Simulation summary

copper metasilicate [Pmma], Zn_{Cu} center, on 1 of 8 sublattice sites | HSE06 (remark: not the ground state) | theoretical widest gap near the Fermi level: 3.825 eV | theoretical gap between filled and empty levels: 3.825 eV | net spin moment of the cell: 7 μB | largest spin moment on one atom: 0.779 μB [lab value: undoped CuSiO3 (dehydrated dioptase, R-3): band gap 3.52 eV (powder, 300 K, UV-VIS reflectance)]
Y3Rh2Sn [P4/mmm], (110) surface, 9.5 Å film | r2SCAN | density of states within about 0.2 eV of the Fermi level: 0.686 states/eV per atom
NbO2I, sheet | HSE06 | electron affinity: 4.29 eV
Mn8Si [I4/mmm] | PBEsol | density of states within about 0.2 eV of the Fermi level: 1.248 states/eV per atom | shear modulus (Hill average): 105.5 GPa | Young's modulus (Hill average): 282.0 GPa | elastic constant C11: 443.2 GPa | elastic constant C12: 174.7 GPa | elastic constant C13: 248.2 GPa
Bi2S3Sb2Te3 [Pm] | LDA (remark: doubtful: the gap is so narrow that the bands may be inverted) | mean electron mass: 0.15 electron masses
AgAs3La2Rh4 [P-4m2] | HSE12s | density of states within about 0.4 eV of the Fermi level: 0.365 states/eV per atom
AuCu8Ni2 [C2/m], (001)-oriented surface, slab thickness = 5.5 Å | r2SCAN+rVV10 | work function: 4.55 eV
BaNaO7ScSi2 [P21/m], V_{O}× center (site 3 of 5), periodic cell with 24 atoms | HSE06 | largest shift of a host atom: 0.202 Å
FSbSrZn [P4/nmm], V_{F}× center, 32-atom cell, chemical potentials of the pure elements | HSE06 (remark: doubtful: it includes the strain energy of another functional's geometry) | defect formation energy: 6.43 eV
Au4Bi2Ge [P21/m] | r2SCAN (remark: doubtful: it includes the strain energy of another functional's geometry) | energy of formation: 0.08 eV per atom
Hf3Zn2 [P4/mmm], (101) surface, 9.5 Å film | PBEsol | surface energy: 2.06 J/m²
NdSF [P4/nmm], (001) surface, 20.4 Å film | PBEsol | surface energy: 0.61 J/m²
Ir7Nb [Fm-3m], V_{Ir}× center (next to 10 Ir and 2 Nb), periodic cell with 32 atoms | r2SCAN | density of states within about 0.4 eV of the Fermi level: 0.759 states/eV per atom
CoMg13 [C2/m], V_{Mg}× center (site 1 of 5), periodic cell with 28 atoms | r2SCAN | mean outward shift of the defect site's first shell of neighbours: -0.094 Å | largest shift of a host atom: 0.714 Å
AgCu4Sn [F-43m], neutral Ag-on-Cu antisite, 24-atom cell, from the pure elements | PBEsol | defect formation energy: 0.46 eV
trigonal silver fulminate (AgNCO) [R-3] | PBEsol | lattice constant a: 15.64 Å | lattice constant c: 5.677 Å [lab value: a = 15.427, c = 5.726 Å (trigonal, single crystal, X-ray diffraction)]
Mg8S6TeSe [I-42m] | LDA | theoretical band gap: 2.31 eV
Am2AsP [P4/mmm] | r2SCAN | density of states within about 0.4 eV of the Fermi level: 2.139 states/eV per atom | spin polarisation near the Fermi level: 93.66 % | shear modulus (Hill average): 44.49 GPa | Young's modulus (Hill average): 108.6 GPa | largest spin moment on one atom: 6.008 μB | energy of mixing from AmP and AmAs in the Fm-3m structure: 11.22 meV/atom
MoSe3TeW [Pmm2], V_{W}× center (next to 4 Se and 2 Te), periodic cell with 24 atoms | HSE06 | theoretical gap between filled and empty levels: 0.000 eV
BeCdHgS3 [P3m1], (11-20)-oriented surface, slab thickness = 3.9 Å | LDA | electron affinity: 4.16 eV
N6Nb5Zr [R32], V_{N}× center, 48-atom cell, chemical potentials of the pure elements | PBEsol | defect formation energy: 3.03 eV
AgGa2Sc2 [C2/m], (010)-oriented surface, slab thickness = 8.5 Å | rMS-RPBEl | work function: 3.78 eV
BaBr2H2O7 [C2/c], I_{Br} center, on 1 of 4 sublattice sites | rSCAN | theoretical widest gap near the Fermi level: 4.673 eV | theoretical gap between filled and empty levels: 4.673 eV
In4Mg7Sn [P-3m1], Mg_{In}× center (site 1 of 2), periodic cell with 48 atoms | r2SCAN | density of states within about 0.4 eV of the Fermi level: 0.321 states/eV per atom
stannite copper cadmium germanium selenide, Sb_{Se} center, on 1 of 16 sublattice sites | HSE06 | theoretical widest gap near the Fermi level: 0.264 eV | theoretical gap between filled and empty levels: 0.000 eV [lab value: undoped Cu2CdGeSe4 (tetragonal stannite, I-42m): band gap 1.2 eV (single crystal, 300 K, optical absorption)]
Al2C2Ti3W [P3m1], (11-20)-oriented surface, slab thickness = 7.5 Å | MACE-MPA-0 (machine-learned potential) | surface energy: 2.48 J/m²
As3B2In2P [Cm], (010)-oriented surface, slab thickness = 7.5 Å | LDA | ionization potential: 4.52 eV
As5BGa4 [I-4], Ge_{As} center (next to 4 Ga), on 1 of 15 sublattice sites | PBEsol | substitution energy: 1.24 eV
alpha-silver gallium oxide [R-3m], Ge_{O} center, on 1 of 14 sublattice sites | SevenNet-0 (machine-learned potential) | substitution energy: 4.30 eV
Ag4Ca5Zn, (101)-oriented film, ~7 Å thick ({510} of the parent cubic lattice), outermost Ag replaced by Au | HSE06 | work function: 3.23 eV
CMg2Ni4 [I41/amd] | MACE-MPA-0 (machine-learned potential) | elastic constant C44: 62.46 GPa | Poisson's ratio (Hill average): 0.281 | longitudinal speed of sound in a polycrystal: 6.014 km/s | transverse speed of sound in a polycrystal: 3.320 km/s | elastic Debye temperature: 482.6 K
AgAlY [P-6m2] | r2SCAN | volume: 21.6 Å³ per atom